Formula  Space group  System  lab value  Functional  Remark  V/N [Å³/atom]
C6H4S4  P2_1/c  -  volume = 13.96 Å³/atom (150 K, diffraction)  r2SCAN+D3(BJ)  -  13.6
Sc4TiCd5  P4/mmm  (110)-plane biaxial strain: -0.5%  -  r2SCAN  doubtful  21.1
MoPt  Pmma  ε_[100] = +1%, uniaxial  -  MS0  -  14.9
CaZn7O12  Im-3  +1% biaxial strain in the (001) plane  -  PBEsol  -  10.3
Ni3Sb2  Ibam  -  -  HSE06  -  15.5
La5PAs4  Immm  -  -  r2SCAN  -  29.4
PoBiBr  P3m1  ε_[11-20] = +3%, uniaxial  -  r2SCAN+D3(BJ)  -  36.2
Au6BBi2  Fm-3m  -  -  HSE06  -  19.0
Mg2Lu3In  Cmmm  -  -  MACE-MPA-0 (machine-learned potential)  -  25.6
MgCdSe2  I-42d  -  -  TM  -  27.1
LuV2  P6/mmm  -  -  PBEsol+U  -  17.2
Na2MgZrSeS3  P1  -  -  PET-OMAD-S (machine-learned potential)  -  20.5